Calculated properties

r2SCAN meta-GGA run on NiCrO4 [Cmcm], (011) surface finished: specific surface energy = 0.6 J/m²
HSE06 hybrid DFT run on LiMgAlH₆ [R3] finished: theoretical band gap = 4.0 eV
r2SCAN meta-GGA run on Y3NiAlSe7 [P63] finished: theoretical band gap = 1.3 eV
r2SCAN meta-GGA run on CaGe₄O₉ [C2] finished: shear modulus G = 55 GPa, E-modulus = 145 GPa
PBE0 run on CuCrS₂ [R3m] finished: theoretical smallest direct gap = 3.01 eV, density ρ = 4.52 g/cm³, formation energy with respect to competing phases = -39 meV per atom [experimental value: CuCrS2 (R3m): smallest direct gap = 1.21 eV (nanostructure, UV-vis-NIR absorption)]
r2SCAN+rVV10 run on Zn2GeSiP4 [I-4] finished: net magnetic moment μ = 0.0 Bohr magnetons per atom
r2SCAN meta-GGA run on ZrTiSi2 [Pmn21] finished: cell volume per atom = 16 Å^3/atom
r2SCAN meta-GGA run on Mg₂Ga (303̄4) [P6̄2c] (remark: perhaps lowered by a distortion) finished: specific surface energy = 0.8 J/m²
r2SCAN+rVV10 run on Tl2BiSbTe4 [P2/m] finished: net magnetic moment μ = 0.0 Bohr magnetons per atom
derived from the RPA on formation and cohesion (on r2SCAN's orbitals) run on PbRuF6 [P-1] finished: formation energy per fluorine atom in the random phase approximation = -2.65 eV
r2SCAN+rVV10 run on Al2VS4 [P-3m1] finished: bulk modulus B = 43 GPa
HSE06 hybrid DFT run on Cd4MnS5 [R3m] finished: theoretical band gap = 2.3 eV